DFT results

Formula, Space group, Case, experimental value, Theory, Volume [Å³/atom]
AlBSb₂, "Pmma, #51", -, -, rev-vdW-DF2, 25.8
In4PAs2Sb, Amm2, -0.8% uniaxial strain along [010], -, GFN1-xTB (tight binding), 28.7
HfZrTi2Se8, Pmm2, -, -, DFT-PBEsol, 24.8
rhombohedral barium titanate, "R3m, #160", -, volume 12.84 Å³/atom (diffraction), PBE+SOC, 13.4
IrO₄W, "Pmmm, #47", -1% strain applied along the [100] axis, -, DFT-PBE, 11.3
Ir₂Ni₆Si₃Ti, "Pm, #6", -, -, DFT-PBEsol, 11.7
wurtzite zinc selenide, -, -, volume 22.39 Å³/atom (diffraction), DFT-PBE, 24.3
Ca₂F₆Sr, "P3̄m1, #164", ε_biax = -3.6% in the (0001) plane, -, DFT-PBEsol, 13.6